First-principles data

r2SCAN+D3(BJ) predicts that ordered W0.5Mo0.5PI in Pmc21 (-1% uniaxial strain along [001]) has a largest W–ligand distance in the first coordination shell of 2.990 Å and an avg. transverse strain εT of 0.336 %.

HSE06 predicts that TiSiO4 in P2 (+3% uniaxial strain along [001], other dimensions held) has a calculated min. direct gap of 5.694 eV.

PBE predicts that Ti3Ta2Nb2N7 in R3m (at 12 GPa) has an electronic DOS in a window of about ±0.4 eV centered on the Fermi energy of 0.413 states/eV per atom.

r2SCAN predicts that InN in F-43m has a modulus of rigidity (Hill average) of 55.18 GPa, a Young's modulus (Voigt–Reuss–Hill average) of 146.2 GPa, a c11 of 177.7 GPa, a c12 of 119.5 GPa, a c44 of 84.57 GPa and a Hill-averaged Poisson ratio of 0.325.

PBEsol predicts that Hf2WVO8 in Cmmm (+1% biaxial strain in the (100) plane) has an electronic DOS in a window of about ±0.4 eV centered on the Fermi energy of 0.497 states/eV per atom, a spin polarisation of the electronic states near the Fermi level of 59.42 %, a highest spin magnetic moment among all atomic sites of 1.716 μ_B, an energy relative to the unstrained structure of 3.694 meV/atom and a mean in-plane stress (negative in compression) of 4.890 GPa.

EAM (force field) predicts that PdFe2 in P63/mmc has a lowest optical phonon frequency at Γ (imaginary shown as negative) of -118.4 1/cm.

PET-OMat-S (machine-learned potential) predicts that HfCu5 in F-43m (at 10 GPa) has a mean atomic volume of 12.5 Å^3/atom.

PET-OMat-S (machine-learned potential) predicts that Cs2BaSi4 in Ima2 has a mean atomic volume of 36.0 Å^3/atom.

SevenNet-l3i5 (machine-learned potential) gives In2GaAs3 in Imm2 (+1% biaxial strain in the (001) plane) an energy relative to the unstrained structure of 1.287 meV/atom and a mean in-plane stress (negative in compression) of 0.741 GPa.

r2SCAN0 predicts that AgAuS in Cmcm (remark: doubtful: the k-mesh, or the interpolation on it, may be too coarse) has a calculated min. direct gap of 2.162 eV.

LDA gives CdZn5O6 in Cm a calculated min. direct gap of 0.331 eV.

PBE predicts that Fe4CoPt3 in I4/mmm (+2.4% biaxial strain in the (001) plane) has a strain along the (001) plane normal of -2.888 %.

PBEsol predicts that wurtzite HgTe in P63mc (at 0.5 GPa) has a mean atomic volume of 34.2 Å^3/atom. Measurements on HgTe (F-43m) at ambient pressure find a volume of 33.50 Å³/atom (diffraction).

r2SCAN predicts that LuAu3Al7 in R-3c (-0.5% uniaxial strain along [11-20]) has an avg. transverse strain εT of 0.138 %.

HSE06@PBE predicts that LaAl2BO6 in R32 has a calculated Eg of 4.79 eV.

PBE+D3(BJ) predicts that ordered SnS1.75Se0.25 in Pm (+1.5% uniaxial strain along [100]) (remark: doubtful) has a hole effective mass (harmonic mean over directions) of 0.676 m₀.

LDA gives Ga4Ge in R-3m a ρ of 5.250 g cm⁻³, an avg. NN distance rNN of 2.395 Å, a lattice parameter along the a axis of 8.230 Å, a c-axis lattice parameter of 17.06 Å and an average distance from the Ga site to its 6 nearest neighbors of 2.552 Å.

r2SCAN predicts that CsI in Fm-3m (-3% biaxial strain in the (001) plane) has a lowest optical phonon frequency at Γ (imaginary shown as negative) of 56.16 1/cm.

PET-OMat-S+D3(BJ) (machine-learned potential) predicts that AlH3 in R-3c has a mean atomic volume of 8.0 Å^3/atom. In the lab, AlH3 (Pnnm) shows a volume of 9.52 Å³/atom (293 K, diffraction).

PBE0 predicts that SrTiO3 in P4mm has a calculated Eg of 4.07 eV. Experiment gives SrTiO3 (perovskite, Pm-3m) a band gap of 3.3 eV.

Stillinger-Weber (force field) gives ordered Cd0.5Hg0.5S in P3m1 a modulus of rigidity (Hill average) of 32.36 GPa, a Young's modulus (Voigt–Reuss–Hill average) of 83.21 GPa, a c11 of 110.1 GPa, a c12 of 43.61 GPa, a c13 of 39.87 GPa and a c33 of 115.4 GPa.

HSE06@PBE predicts that In5AlP6 in Cm (-3% uniaxial strain along [001]) has a calculated Eg of 1.62 eV.

PBE predicts that ordered GaP0.25As0.75 in I-42m (-3% biaxial strain in the (001) plane) has a lattice parameter along the a axis of 5.515 Å, a c-axis lattice parameter of 11.65 Å, a ρ of 5.011 g cm⁻³, an avg. NN distance rNN of 2.404 Å, a minimum first-shell distance around P of 2.375 Å and a largest P–ligand distance in the first coordination shell of 2.375 Å.

LAK predicts that TaRuO4 in Cmmm has a net spin moment of 0.17 Bohr magnetons per atom.

r2SCAN gives a sheet of W2SeTe3 (remark: doubtful: it includes the strain energy of another functional's geometry) a ΔEf of -0.20 eV per atom.

GW (G0W0 from PBE) predicts that wurtzite GaP in P63mc has a calculated min. direct gap of 2.161 eV. Measurements on GaP (P63mc) find a band gap of 2.19 eV (nanostructure, film, 10 K, photoluminescence excitation).

PW91 gives MgSiAs2 in R-3m (remark: doubtful: it includes the strain energy of another functional's geometry) a ΔEf of -0.12 eV per atom.

SevenNet-0+D3(BJ) (machine-learned potential) gives ordered Hf0.25Ti0.75O2 in P-4m2 (+1% biaxial strain in the (100) plane) an energy relative to the unstrained structure of 2.065 meV/atom and a mean in-plane stress (negative in compression) of 2.655 GPa.

PBE gives Ba2PbSnO6 in P4/mmm a ρ of 7.404 g cm⁻³, an avg. NN distance rNN of 2.283 Å, a lattice parameter along the a axis of 4.272 Å, a c-axis lattice parameter of 8.558 Å and an average distance from the Pb site to its 5 nearest neighbors of 2.153 Å.

PBEsol predicts that ordered Cd0.5Hg0.5S0.5Te0.5 in P4/mmm (at 3 GPa) has a calculated Eg of 0.00 eV.

PBE predicts that a nanosheet of WTiMoS6 (-0.5% uniaxial strain in its plane, at right angles to a shortest lattice vector) has an ionization energy of 6.12 eV.

PBE predicts that ordered CsSrCl1.5I1.5 in P-4m2 (remark: doubtful) has a hole effective mass (harmonic mean over directions) of 3.367 m₀.